Computed values

With PET-OMat-S (machine-learned potential), we obtain for Al3As6B2Ga (Cm) an atomic volume of 20.1 Å³/atom. With MACE-MPA-0 (machine-learned potential), we obtain for MgCd3Zn2O6 (P3m1) an atomic volume of 11.7 Å³/atom. Calculations on BaO6SrWZn (F-43m) with r²SCAN yield an atomic volume of 13.1 Å³/atom. Calculations on Fe6SSe5 (Pm) with rev-vdW-DF2 yield an atomic volume of 17.8 Å³/atom. In experiments on O2Si (C2221), the volume is 15.08 Å³/atom (diffraction). With PET-OMat-S (machine-learned potential), we obtain for orthorhombic tridymite (O2Si) (C2221) an atomic volume of 15.6 Å³/atom. Calculations on AgCoSn2 (Pmn21) with PET-OMat-S (machine-learned potential) yield an atomic volume of 20.1 Å³/atom. With PET-OMat-S (machine-learned potential), we obtain for AlN2Sc (R-3m) an atomic volume of 10.0 Å³/atom. Experimentally, CdCl2 (R-3m) has a volume of 24.94 Å³/atom (diffraction). With PBE+D3(BJ), we obtain for CdCl2 (P-4m2) an atomic volume of 28.5 Å³/atom. As measured, CCdN2 (R-3m) has a volume of 13.10 Å³/atom (diffraction). Calculations on CCdN2 (C2/m) with MACE-MPA-0 (machine-learned potential) yield an atomic volume of 13.8 Å³/atom. In the lab, O3W (P6/mmm) shows a volume of 14.99 Å³/atom (diffraction). With SevenNet-l3i5 (machine-learned potential), we obtain for h-O3W (P6/mmm) an atomic volume of 15.7 Å³/atom. With LDA, we obtain for GaIn2Se3 (P1) an atomic volume of 26.7 Å³/atom. When ScAlO3 (Pnma) is measured, the volume is 9.30 Å³/atom (283 K, diffraction). Calculations on ScAlO3 (R32) with SevenNet-l3i5 (machine-learned potential) yield an atomic volume of 10.3 Å³/atom. With SevenNet-0 (machine-learned potential), we obtain for Ca6GeO2Sn (Fm-3m) an atomic volume of 22.0 Å³/atom. Experimentally, O5V2 (Pmmn) has a volume of 12.80 Å³/atom (292 K, diffraction). With PBEsol, we obtain for α-O5V2 (Pmmn) an atomic volume of 12.5 Å³/atom. When Th3Ge2 (P4/mbm) is measured, the volume is 26.51 Å³/atom (diffraction). With r²SCAN, we obtain for Th3Ge2 (P4/mbm) an atomic volume of 26.6 Å³/atom. With LDA, we obtain for As2BeGe2P2Zn (C2) an atomic volume of 19.3 Å³/atom. With PBEsol, we obtain for NbO4Ti (I-4m2) an atomic volume of 12.1 Å³/atom. With r²SCAN, we obtain for CuAu-ordered AlGaN2 (P-4m2) an atomic volume of 10.9 Å³/atom. Calculations on N2OSiTi (Cc) with PBEsol yield an atomic volume of 14.1 Å³/atom. With PBEsol, we obtain for NiW (P4/mmm) an atomic volume of 13.0 Å³/atom. As measured, GeCrTe3 (R-3) has a volume of 27.36 Å³/atom (270 K, diffraction). With r2SCAN+D3(BJ), we obtain for GeCrTe3 (R-3) an atomic volume of 28.1 Å³/atom. Calculations on MoSe4W (Pmmn) with r2SCAN+D3(BJ) yield an atomic volume of 20.5 Å³/atom. With PET-OMat-S (machine-learned potential), we obtain for half-Heusler AsLiMg an atomic volume of 19.9 Å³/atom. Calculations on Co2LaScTe2 (P-4m2) with PBE yield an atomic volume of 21.2 Å³/atom. Calculations on ZnCdTe2 (P-4m2) with PBEsol yield an atomic volume of 30.7 Å³/atom. Calculations on NbTe4W (Cm) with PBE+D3(BJ) yield an atomic volume of 24.5 Å³/atom. With rigid-ion Morse (force field), we obtain for BaO6SrTi2 (Fm-3m) an atomic volume of 12.5 Å³/atom. With PBE, we obtain for Ge2Si3Sn (P3m1) an atomic volume of 23.9 Å³/atom. With PBEsol, we obtain for Mg2Cl3Br (P-6m2) an atomic volume of 26.5 Å³/atom. With PBEsol, we obtain for Al4CuRu (P4/mmm) an atomic volume of 16.2 Å³/atom. Calculations on Cd2SeTe (P3m1) with PET-OMat-S (machine-learned potential) yield an atomic volume of 33.1 Å³/atom. In experiments on AlN (P63mc), the volume is 10.43 Å³/atom (diffraction). With WC, we obtain for zinc-blende AlN an atomic volume of 10.6 Å³/atom.